LDA run on Y2O2Te (I4/mmm) finished: calculated E_g = 1.00 eV
LDA run on BaSn6 (Cmcm) finished: calculated E_g = 0.00 eV
PBEsol run on CaPt2Au4 (I4/mmm), uniaxially strained by +2.4% along [110], zero transverse strain finished: calculated E_g = 0.00 eV
r2SCAN run on K2AlGaSe4 (C2), ordered C2 structure with 100% unlike-atom pairs finished: calculated E_g = 3.11 eV
PBEsol+SOC run on MnBr2 (C2/m) finished: calculated E_g = 1.66 eV; vs observed: MnBr2 (P-3m1): band gap = 5.1 eV (film, 2 layers, 1.7 K, scanning tunnelling spectroscopy)
LDA run on Fe2TeS6 (P42/mnm), at 20 GPa finished: calculated E_g = 0.00 eV
r2SCAN+D4 run on 27H-SiC, [11-20] axis strained uniaxially by +0.5% finished: calculated E_g = 2.28 eV; vs observed: unstrained SiC (α, P63mc): band gap = 3.1 eV (0 K)
optB88-vdW run on Y6As2P3Te (C2/m) finished: calculated E_g = 0.00 eV